Crystal	Space group	Case	Functional	Remark	Calculated VBM–CBM gap [eV]	experiment
LiLa₂TaO₆	P2₁/c	+2.4% shear strain between [100] and [010]	r2SCAN+SOC	-	4.46	-
Y₄Zn₄AlPb	P4/m	-0.8% biaxial strain in the (100) plane	HSE06	-	0.00	-
IrRuNi₄Al₆	I4mm	-	HSE06	-	0.00	-
Cd4SSe3	Pmm2	on the lattice of Hg4SSe3	r2SCAN	-	1.05	-
W₃MoSi₂	Fmm2	-2% uniaxial strain along [100]	BEEF-vdW	-	0.00	-
Pb₂Mg₂SSe₃	P4mm	at 4.5 GPa	HSE06	-	1.37	-
Al₅Sb₃Te₃	Pmm2	+0.5% biaxial strain in the (001) plane	DD-RSH-CAM	-	1.44	-
MgCdSn2Sb4	I-4	-	HSE06	-	0.56	-
Mn2InAl	P4/mmm	-	HSE06	-	0.00	-
Hf₂PtSe₆	R3̄	-	HSE06+D3(BJ)	-	1.32	-
C₄Si	R3m	+2.4% uniaxial strain along [0001], other dimensions held	PBEsol	-	0.79	-
A-type Gd₂O₃	-	+1% biaxial strain in the (10-10) plane	optB86b-vdW+U+SOC	-	3.84	unstrained Gd2O3 (bixbyite, Ia-3): band gap 5.3 eV
Ba₄CdO₅	I4/m	-	SCAN+rVV10	-	2.58	-
CdHg₂S₂Se	R3m	-	HSE06	-	0.67	-
AlBN₂	P3m1	-	GW (G0W0@PBE)	-	5.57	-
CaZn2O3	Immm	-	TASK	-	2.65	-
Li2BeSiTe4	P1	-	HSE06	-	1.19	-
stannite Cu2CdSnSe4	I-42m	+4.5% shear strain between [100] and [001]	SOGGA	-	0.00	unstrained Cu2CdSnSe4 (I-42m): band gap 0.96 eV
Pb₂NbIrO₆	Fm3̄m	-	HLE17	-	1.64	-
Cs2KGaF6	Fm-3m	-	PBEsol	-	6.33	-
TiTe₃	P4/mmm	+2% biaxial strain in the (110) plane, other dimensions held	PBEsol+DMFT	-	0.00	-
CaAl2Te4	I422	-	HSE06	-	2.07	-
MgZn₅Se₆	P6̄2m	-	vdW-DF-cx	doubtful: the gap is so narrow that the bands may be crossed or inverted	0.14	-
Cr3Co	Pm-3n	-	rSCAN	-	0.00	-